[LDA] AuCu3-type Pt₃Y (remark: doubtful): mean magnitude of the group velocity on the Fermi surface = 4.136 10⁵ m/s
[HSE06@PBE] elpasolite caesium sodium bismuth chloride: calculated energy gap = 4.66 eV [expt.: optical gap 3.1 eV (powder, diffuse reflectance)]
[LDA] rutile-type iridium(IV) oxide, at 4.5 GPa: density of states within about 0.2 eV of the Fermi energy = 0.456 states/eV per atom
[r²SCAN] AlTi₂C MAX phase, +1% biaxial strain in the (0001) plane: calculated energy gap = 0.00 eV [expt.: unstrained AlTi2C (MAX phase, P63/mmc): band gap 0 eV (a metal, no gap)]
[SevenNet-0 (machine-learned potential)] TiNbCN in #156: lowest zone-center optical phonon frequency (negative if imaginary) = 132.3 cm⁻¹
[r²SCAN] ordered Ga₀.₅Al₀.₅P in #115, +2% biaxial strain in the (001) plane: harmonic mean of the directional hole effective masses = 0.312 m_0, energy difference ΔE with respect to the unstrained lattice = 6.902 meV/atom, average in-plane stress (σ_xx + σ_yy)/2 (tensile > 0) = 2.729 GPa
[rev-vdW-DF2] SrFI in P4/nmm, on the lattice of BaFI (remark: doubtful): harmonic mean of the directional hole effective masses = 2.366 m_0
[LDA] wurtzite cadmium(II) selenide in #186, at 2 GPa: mean atomic volume = 26.7 Å^3/atom [expt.: CdSe (P63mc) at ambient pressure: volume 28.05 Å³/atom (diffraction)]
[r²SCAN] AlPtTi₂ in #156, on the lattice of Ti2CuAl: mean nearest-neighbor separation = 2.687 Å, mean bond length between the Pt site and its 12 nearest neighbours = 2.769 Å
[r²SCAN] rock-salt SrS in Fm-3m, -1.2% uniaxial strain along [111]: harmonic mean of the directional hole effective masses = 0.612 m_0
[PET-OMAD-S (machine-learned potential)] Ba₂SO in #123: mean atomic volume = 27.2 Å^3/atom
[PBE] LiLa3 in Pm-3m: mean atomic volume = 33.7 Å^3/atom
[revPBE] 3C-gallium monophosphide, +2.4% biaxial strain in the (001) plane: conduction-band effective mass = 0.32 m_0 [expt.: GaP (F-43m): electron mass 0.25 m_e (n-type, cyclotron mass, B along [100], pulsed-field cyclotron resonance)]
[PBEsol] CuIrTa₂ in #139: ΔH_f = -0.21 eV atom⁻¹
[PBEsol] GaSbBP₃ in #156: ΔH_f = 0.10 eV atom⁻¹
[GW (G0W0 from PBE)] antifluorite Na2S in Fm-3m, at 2 GPa: calculated E_g (direct) = 4.475 eV